First-principles data

Q: What does PET-OMAD-S (machine-learned potential) give for ullmannite-type PdSSb?
A: The shear modulus (Hill average) is 37.26 GPa, the Young's modulus (Hill average) is 99.19 GPa, the elastic constant C11 is 157.5 GPa, the elastic constant C12 is 68.06 GPa, the elastic constant C44 is 32.98 GPa and the Poisson's ratio (Hill average) is 0.331.

Q: What does PBEsol give for IO3Rb (R3m)?
A: The shear modulus (Hill average) is 18.13 GPa, the Young's modulus (Hill average) is 44.60 GPa, the elastic constant C11 is 56.08 GPa, the elastic constant C12 is 17.62 GPa, the elastic constant C13 is 15.38 GPa and the elastic constant C33 is 42.01 GPa.

Task: estimate the PBEsol result for InGa2AlP4 (P-42m).
Answer: shear modulus (Hill average) 44.21 GPa, Young's modulus (Hill average) 112.0 GPa, elastic constant C11 118.4 GPa, elastic constant C12 59.28 GPa and elastic constant C13 59.76 GPa

Q: What does PET-OMAD-S (machine-learned potential) give for Ba2MoWO8 (I-4)?
A: The shear modulus (Hill average) is 24.59 GPa, the Young's modulus (Hill average) is 64.89 GPa, the highest zone-centre vibration of the computed cell is 909.6 cm⁻¹, the energy of mixing from BaMoO4 and BaWO4 in the I41/a structure is 0.100 meV/atom, the Poisson's ratio (Hill average) is 0.320 and the longitudinal speed of sound in a polycrystal is 4.025 km/s.

Task: estimate the PBEsol result for Si2GeSn (P-4m2).
Answer: shear modulus (Hill average) 45.46 GPa, Young's modulus (Hill average) 112.0 GPa, elastic constant C11 135.9 GPa, elastic constant C12 23.98 GPa, elastic constant C13 47.38 GPa and elastic constant C33 115.7 GPa

Q: What does PET-OMAD-S (machine-learned potential) give for TlY (Pm-3m) (same cell size and shape as MgTl)?
A: The shear modulus (Hill average) is 18.51 GPa, the Young's modulus (Hill average) is 52.03 GPa, the elastic constant C11 is 92.47 GPa, the elastic constant C12 is 91.58 GPa, the elastic constant C44 is 59.56 GPa and the Poisson's ratio (Hill average) is 0.406.

Q: What does PET-MAD-S 1.6 (machine-learned potential) give for ordered Ta0.5Nb0.5Mo (Fm-3m) (same cell size and shape as TaWMo2)?
A: The shear modulus (Hill average) is 77.28 GPa, the Young's modulus (Hill average) is 202.5 GPa, the elastic constant C11 is 299.6 GPa, the elastic constant C12 is 116.6 GPa, the elastic constant C44 is 69.01 GPa and the Poisson's ratio (Hill average) is 0.310.

Q: What does PET-OMAD-S (machine-learned potential) give for As2Cd2Sr (C2/m)?
A: The shear modulus (Hill average) is 28.50 GPa, the Young's modulus (Hill average) is 72.19 GPa, the highest zone-centre vibration of the computed cell is 182.3 cm⁻¹, the Poisson's ratio (Hill average) is 0.266, the longitudinal speed of sound in a polycrystal is 3.820 km/s and the transverse speed of sound in a polycrystal is 2.156 km/s.

Q: What does PET-OMat-S (machine-learned potential) give for GaBP2 (P3m1)?
A: The shear modulus (Hill average) is 73.92 GPa, the Young's modulus (Hill average) is 178.6 GPa, the elastic constant C11 is 183.7 GPa, the elastic constant C12 is 51.51 GPa, the elastic constant C13 is 42.15 GPa and the elastic constant C33 is 295.1 GPa.

Task: estimate the PET-OMAD-S (machine-learned potential) result for Os2Zr (P63/mmc).
Answer: shear modulus (Hill average) 75.83 GPa, Young's modulus (Hill average) 207.6 GPa, elastic constant C11 388.0 GPa, elastic constant C12 216.1 GPa, elastic constant C13 201.5 GPa and elastic constant C33 357.4 GPa

Q: What does PET-OMAD-S (machine-learned potential) give for PbSSeSn (R3m)?
A: The shear modulus (Hill average) is 24.60 GPa, the Young's modulus (Hill average) is 63.84 GPa, the elastic constant C11 is 85.32 GPa, the elastic constant C12 is 29.90 GPa, the elastic constant C13 is 44.01 GPa and the elastic constant C33 is 67.31 GPa.

Q: What does PET-MAD-S 1.6 (machine-learned potential) give for NbWC (P4/nmm)?
A: The shear modulus (Hill average) is 132.6 GPa, the Young's modulus (Hill average) is 342.9 GPa, the elastic constant C11 is 412.2 GPa, the elastic constant C12 is 208.1 GPa, the elastic constant C13 is 183.8 GPa and the elastic constant C33 is 512.7 GPa.

Q: What does PET-OMAD-S (machine-learned potential) give for YScSb2 (P4/mmm)?
A: The shear modulus (Hill average) is 34.98 GPa, the Young's modulus (Hill average) is 88.92 GPa, the highest zone-centre vibration of the computed cell is 194.6 cm⁻¹, the energy of mixing from YSb and ScSb in the Fm-3m structure is 33.82 meV/atom, the Poisson's ratio (Hill average) is 0.271 and the longitudinal speed of sound in a polycrystal is 4.353 km/s.

Q: What does PET-OMAD-S (machine-learned potential) give for Ni2B (dinickel boride) (I4/mcm)?
A: The shear modulus (Hill average) is 102.9 GPa, the Young's modulus (Hill average) is 273.3 GPa, the elastic constant C11 is 409.8 GPa, the elastic constant C12 is 216.2 GPa, the elastic constant C13 is 187.8 GPa and the elastic constant C33 is 386.4 GPa.

Q: What does PBEsol give for ordered Ga0.5Al0.5P (R3m)?
A: The shear modulus (Hill average) is 49.22 GPa, the Young's modulus (Hill average) is 124.1 GPa, the elastic constant C11 is 161.2 GPa, the elastic constant C12 is 53.86 GPa and the elastic constant C13 is 44.25 GPa.

Experiment gives SrF2 (Fm-3m) at ambient pressure a shear modulus of 34.5 GPa, a Young's modulus of 89 GPa and a C12 of 44.63 GPa (single crystal, 300 K). Experiment gives SrF2 (fluorite, Fm-3m) at ambient pressure a C11 of 123.5 GPa (single crystal, 300 K, ultrasonic) and a C44 of 31.28 GPa (single crystal, 300 K, ultrasonic).
Task: estimate the PBEsol result for cubic strontium fluoride (external pressure of 3 GPa).
Answer: shear modulus (Hill average) 36.51 GPa, Young's modulus (Hill average) 96.06 GPa, elastic constant C11 140.4 GPa, elastic constant C12 59.98 GPa and elastic constant C44 34.24 GPa